Simulation summary

[HSE06] zinc blende gallium nitride, uniaxially strained by +1.6% along [110]: volumetric mass density = 6.067 g cm⁻³, mean NN distance = 1.948 angstrom, minimum first-shell coordination distance d_min of N = 1.948 angstrom, longest N–X distance (X = first-shell neighbor) = 1.957 angstrom, mean transverse normal strain = -0.395 % [experiment: unstrained GaN (zincblende, F-43m): density 6.08 g/cm³]
[PBEsol] Co3Pt2Fe3 (No. 166): electronic DOS in a window of about ±0.2 eV centered on the Fermi energy = 0.994 states/eV per atom, spin polarisation in the vicinity of the Fermi level = -68.47 %, maximum atom-resolved spin moment = 2.848 Bohr magnetons
[PET-MAD-S 1.6 (machine-learned potential)] Al3VO7 (No. 160): second-order elastic constant C44 = 73.36 GPa, ν_H = 0.312, longitudinal sound velocity v_l (polycrystalline) = 8.697 km/s, polycrystalline transverse sound velocity = 4.545 km/s, Debye temperature from elastic wave velocities = 681.6 K
[HSE06] ordered In0.25Ga0.5Al0.25P (No. 82): calculated bandgap = 2.36 eV
[HSE12s] SrCoCuZn (No. 160): magnetization M = 0.50 μB per atom
[GAM] ordered Sn0.75Ge0.25 (No. 122): formation energy = 0.23 eV atom⁻¹
[HSE06] RbFeGaF6 (P312): magnetization M = 0.44 μB per atom
[mBEEF] WHfS2Te2 (No. 164), external pressure of 4.5 GPa: calculated bandgap = 0.00 eV
[PET-OMat-S (machine-learned potential)] Lu3Co2Zn (No. 123): volume per atom = 18.8 Å3/atom
[HSE06] CrTi2NbN4 (No. 8), parallel spin alignment: electronic DOS in a window of about ±0.4 eV centered on the Fermi energy = 0.272 states/eV per atom, spin polarisation in the vicinity of the Fermi level = -9.68 %, maximum atom-resolved spin moment = 2.264 Bohr magnetons
[PBEsol] ordered In0.4Al0.2Ga0.4P0.8As0.2 (No. 8): volume per atom = 22.6 Å3/atom
[r2SCAN] Sc2Zn (No. 139), in the unit cell of Sc2Ag: optical reflectivity at a wavelength of 589 nm = 47.93 %, optical constant n at 589 nm = 2.180, Im(ñ) at 589 nm = 2.576, optical constant n at 193 nm = 1.421, Im(ñ) at 193 nm = 2.447
[PBEsol] ThCr2Si2-type BaRh2As2 (No. 139): volume per atom = 20.7 Å3/atom
[rVV10] 2H-niobium ditelluride: formation energy = -0.35 eV atom⁻¹
[PBEsol+U+SOC] NaGdRuH6 (No. 216): maximum atom-resolved spin moment = 6.845 Bohr magnetons, maximum absolute site-resolved orbital moment m_orb = 0.006 Bohr magnetons
[r2SCAN] Ca8Zn6CdSn (No. 65): volumetric mass density = 3.856 g cm⁻³, mean NN distance = 3.183 angstrom, ⟨d⟩ from the Sn site to its 8 NNs = 3.234 angstrom
[PET-OMat-S (machine-learned potential)] Pd2PtFe5 (No. 65) (remark: without LO-TO splitting): maximum zone-center phonon frequency (no LO-TO splitting) = 246 1/cm
[PBEsol] TmMn2Ge2 (No. 139), ε_biax = +3% in the (110) plane: unit-cell parameter a = 3.914 angstrom, lattice constant c = 11.01 angstrom, volumetric mass density = 8.361 g cm⁻³, mean NN distance = 2.538 angstrom, minimum first-shell coordination distance d_min of Mn = 2.419 angstrom, longest Mn–X distance (X = first-shell neighbor) = 2.419 angstrom [experiment: unstrained TmMn2Ge2 (I4/mmm): a = 3.954, c = 10.823 Å (polycrystal, 300 K, powder X-ray diffraction)]
[r2SCAN] gamma-tellurium dioxide: calculated bandgap = 3.49 eV [experiment: TeO2 (amorphous): optical gap 3.79 eV (UV optical absorption)]
[r2SCAN+rVV10] ordered Cs0.5Rb0.5BrCl2 (No. 166): electron effective mass = 1.06 m_e
[r2SCAN] ordered Mg0.5Zn0.5S0.5Se0.5 (No. 6), ε_biax = +1.6% in the (001) plane: calculated direct band gap = 2.605 eV
[SevenNet-0 (machine-learned potential)] NiCu15 (P-6m2): second-order elastic constant C44 = 37.52 GPa, ν_H = 0.369, longitudinal sound velocity v_l (polycrystalline) = 4.687 km/s, polycrystalline transverse sound velocity = 2.136 km/s, Debye temperature from elastic wave velocities = 315.7 K
[MACE-MPA-0 (machine-learned potential)] Cu5Zn2Ga (I4/mmm): isotropic shear modulus μ (Hill approximation) = 37.55 GPa, isotropic Young's modulus in the Voigt–Reuss–Hill (VRH) scheme = 101.6 GPa, second-order elastic constant C11 = 144.0 GPa, second-order elastic constant C12 = 95.78 GPa, second-order elastic constant C13 = 108.1 GPa, second-order elastic constant C33 = 126.8 GPa
[PET-MAD-S 1.6 (machine-learned potential)] Ga2AlSbSe3 (No. 8): isotropic shear modulus μ (Hill approximation) = 19.33 GPa, isotropic Young's modulus in the Voigt–Reuss–Hill (VRH) scheme = 48.34 GPa, ν_H = 0.250, longitudinal sound velocity v_l (polycrystalline) = 3.560 km/s, polycrystalline transverse sound velocity = 2.055 km/s, Debye temperature from elastic wave velocities = 225.8 K
[rMS-RPBEl] PdSe2 (Pa-3), at 4 GPa: volume per atom = 19.2 Å3/atom [experiment: PdSe2 (Pbca) at ambient pressure: volume 21.20 Å³/atom (diffraction)]
[PBEsol+SOC] PbMn2Cl6 (No. 162): magnetization M = 1.11 μB per atom
[Stillinger-Weber (force field)] ordered Hg0.4Zn0.6Se0.8Te0.2 (No. 44): bulk modulus K = 61 GPa
[r2SCAN+rVV10] ordered SnTe0.25S1.75 (No. 156): electron effective mass = 0.43 m_e
[PBEsol] Ru2Ir3Co (No. 38), uniaxially strained by +2% along [100]: magnetization M = 0.15 μB per atom
[PET-OMat-S (machine-learned potential)] AgCu6In (No. 187): isotropic shear modulus μ (Hill approximation) = 21.31 GPa, isotropic Young's modulus in the Voigt–Reuss–Hill (VRH) scheme = 60.32 GPa, second-order elastic constant C11 = 141.3 GPa, second-order elastic constant C12 = 120.9 GPa, second-order elastic constant C13 = 87.83 GPa, second-order elastic constant C33 = 195.1 GPa
[r2SCAN+D3(BJ)] C26H16S2 (No. 13): formation energy = -0.02 eV atom⁻¹
[PBEsol] Zr10CrW (No. 2), under biaxial strain of +1.6% in the (001) plane, other dimensions fixed: calculated bandgap = 0.00 eV